Computed values

| Formula | Symmetry | Theory | Remark | Result | observed |
|---|---|---|---|---|---|
| Ta2Mn3Si | R-3m | HSE | doubtful | elastic constant C44 110.7 GPa; isotropic Poisson ratio (VRH) 0.190; aggregate compressional wave velocity VP 5.365 km s⁻¹; aggregate shear-wave velocity VS 3.320 km s⁻¹; Debye temperature (elastic) 440.2 K | - |
| Rh3Zn2Sb | P-3m1 | PET-OMat-S (machine-learned potential) | - | elastic constant C44 34.97 GPa; isotropic Poisson ratio (VRH) 0.379; aggregate compressional wave velocity VP 4.573 km s⁻¹; aggregate shear-wave velocity VS 2.022 km s⁻¹; Debye temperature (elastic) 275.6 K | - |
| Zn2SnSiP4 | I-4 | MACE-MPA-0 (machine-learned potential) | - | elastic constant C44 45.90 GPa; maximum phonon frequency at Γ (simulation cell) 413.9 cm^-1; isotropic Poisson ratio (VRH) 0.292; aggregate compressional wave velocity VP 5.646 km s⁻¹; aggregate shear-wave velocity VS 3.059 km s⁻¹; Debye temperature (elastic) 365.5 K | - |
| Zr4PdLi | P4/mmm | PET-OMat-S (machine-learned potential) | - | elastic constant C44 49.79 GPa; isotropic Poisson ratio (VRH) 0.276; aggregate compressional wave velocity VP 4.137 km s⁻¹; aggregate shear-wave velocity VS 2.302 km s⁻¹; Debye temperature (elastic) 277.6 K | - |
| TiNiCuIn | F-43m | GGA-PBEsol | - | elastic constant C44 82.89 GPa; isotropic Poisson ratio (VRH) 0.351; aggregate compressional wave velocity VP 5.121 km s⁻¹; aggregate shear-wave velocity VS 2.452 km s⁻¹; Debye temperature (elastic) 339.4 K | - |
| Pb3MgSnTe5 | R3m | PET-OMAD-S (machine-learned potential) | - | elastic constant C44 34.99 GPa; isotropic Poisson ratio (VRH) 0.287; aggregate compressional wave velocity VP 3.020 km s⁻¹; aggregate shear-wave velocity VS 1.649 km s⁻¹; Debye temperature (elastic) 173.6 K | - |
| Ca2Li3 | P-3m1 | PET-MAD-S 1.6 (machine-learned potential) | - | elastic constant C44 14.53 GPa; isotropic Poisson ratio (VRH) 0.240; aggregate compressional wave velocity VP 4.817 km s⁻¹; aggregate shear-wave velocity VS 2.817 km s⁻¹; Debye temperature (elastic) 296.6 K | - |
| Ag2ScGaSe4 | I-4 | PET-MAD-S 1.6 (machine-learned potential) | - | elastic constant C44 13.22 GPa; isotropic Poisson ratio (VRH) 0.406; aggregate compressional wave velocity VP 3.582 km s⁻¹; aggregate shear-wave velocity VS 1.423 km s⁻¹; Debye temperature (elastic) 161.5 K | - |
| low cristobalite (silicon dioxide) | - | r²SCAN | - | elastic constant C44 75.96 GPa; isotropic Poisson ratio (VRH) -0.244; aggregate compressional wave velocity VP 5.525 km s⁻¹; aggregate shear-wave velocity VS 4.273 km s⁻¹; Debye temperature (elastic) 558.7 K | C44 67.2 GPa (Brillouin scattering), Poisson's ratio -0.16 (α-cristobalite, average over directions), Debye temperature 475 K (α-cristobalite, calorimetric, low-temperature limit, approximate); SiO2 (amorphous, fused quartz): longitudinal speed of sound 5.96 km/s, transverse speed of sound 3.751 km/s |
| MgRhAl | P-62m | PET-MAD-S 1.6 (machine-learned potential) | - | elastic constant C44 60.26 GPa; isotropic Poisson ratio (VRH) 0.323; aggregate compressional wave velocity VP 5.540 km s⁻¹; aggregate shear-wave velocity VS 2.833 km s⁻¹; Debye temperature (elastic) 374.0 K | - |
| KCu3O2 | P-3m1 | MACE-MPA-0 (machine-learned potential) | - | elastic constant C44 8.59 GPa; isotropic Poisson ratio (VRH) 0.358; aggregate compressional wave velocity VP 3.566 km s⁻¹; aggregate shear-wave velocity VS 1.675 km s⁻¹; Debye temperature (elastic) 208.9 K | - |
| CuZn2WAs4 | I-42m | MACE-MPA-0 (machine-learned potential) | - | elastic constant C44 11.78 GPa; isotropic Poisson ratio (VRH) 0.411 | - |
| CsNa2Sb | Fm-3m | SOGGA | - | elastic constant C44 8.98 GPa; isotropic Poisson ratio (VRH) 0.262; aggregate compressional wave velocity VP 2.947 km s⁻¹; aggregate shear-wave velocity VS 1.673 km s⁻¹; Debye temperature (elastic) 175.3 K | - |
| WMnMoAl | F-43m | HSE | - | elastic constant C44 132.0 GPa; largest on-site spin moment 4.064 Bohr magnetons; isotropic Poisson ratio (VRH) 0.325; aggregate compressional wave velocity VP 5.426 km s⁻¹; aggregate shear-wave velocity VS 2.764 km s⁻¹; Debye temperature (elastic) 372.1 K | - |
| Li3ScAs2 | P-3m1 | PET-MAD-S 1.6 (machine-learned potential) | - | elastic constant C44 49.53 GPa; isotropic Poisson ratio (VRH) 0.183; aggregate compressional wave velocity VP 5.684 km s⁻¹; aggregate shear-wave velocity VS 3.540 km s⁻¹; Debye temperature (elastic) 461.6 K | - |
| Na2ZnSiTe4 | I-4 | PET-OMat-S (machine-learned potential) | - | elastic constant C44 13.80 GPa; isotropic Poisson ratio (VRH) 0.336; aggregate compressional wave velocity VP 2.876 km s⁻¹; aggregate shear-wave velocity VS 1.429 km s⁻¹; Debye temperature (elastic) 147.3 K | - |
| HgZn2S3 | R3m | Stillinger-Weber (force field) | - | elastic constant C44 21.86 GPa; isotropic Poisson ratio (VRH) 0.358; aggregate compressional wave velocity VP 4.700 km s⁻¹; aggregate shear-wave velocity VS 2.212 km s⁻¹; Debye temperature (elastic) 266.6 K | - |
| ZrNi3Si2 | P6/mmm | PET-OMat-S (machine-learned potential) | - | elastic constant C44 86.29 GPa; isotropic Poisson ratio (VRH) 0.308; aggregate compressional wave velocity VP 6.511 km s⁻¹; aggregate shear-wave velocity VS 3.430 km s⁻¹; Debye temperature (elastic) 484.1 K | - |
| tungsten diarsenide (WAs2) | P-6m2 | GGA-PBEsol | - | elastic constant C44 55.09 GPa; isotropic Poisson ratio (VRH) 0.290; aggregate compressional wave velocity VP 4.490 km s⁻¹; aggregate shear-wave velocity VS 2.442 km s⁻¹; Debye temperature (elastic) 305.1 K | - |
| Zn7S2Se2Te3 | R3m | Stillinger-Weber (force field) | - | elastic constant C44 28.28 GPa; isotropic Poisson ratio (VRH) 0.324; aggregate compressional wave velocity VP 5.140 km s⁻¹; aggregate shear-wave velocity VS 2.621 km s⁻¹; Debye temperature (elastic) 301.1 K | - |
| CrB3 | R-3m | GGA-PBEsol | - | elastic constant C44 238.0 GPa; isotropic Poisson ratio (VRH) 0.226; aggregate compressional wave velocity VP 10.59 km s⁻¹; aggregate shear-wave velocity VS 6.297 km s⁻¹; Debye temperature (elastic) 1048 K | - |
| Al3N2P | P3m1 | PET-OMAD-S (machine-learned potential) | - | elastic constant C44 65.99 GPa; isotropic Poisson ratio (VRH) 0.280; empirical-model Hv 10.56 GPa; aggregate compressional wave velocity VP 8.844 km s⁻¹; aggregate shear-wave velocity VS 4.891 km s⁻¹; Debye temperature (elastic) 685.8 K | - |
| Sr2SeF2 | I4/mmm | PET-MAD-S 1.6+D3(BJ) (machine-learned potential) | - | elastic constant C44 21.80 GPa; isotropic Poisson ratio (VRH) 0.257; aggregate compressional wave velocity VP 4.512 km s⁻¹; aggregate shear-wave velocity VS 2.579 km s⁻¹; Debye temperature (elastic) 312.0 K | - |
| CSi9 | I-4 | PET-OMAD-S (machine-learned potential) | - | elastic constant C44 79.48 GPa; isotropic Poisson ratio (VRH) 0.242; empirical-model Hv 9.862 GPa; aggregate compressional wave velocity VP 8.743 km s⁻¹; aggregate shear-wave velocity VS 5.102 km s⁻¹; Debye temperature (elastic) 648.6 K | - |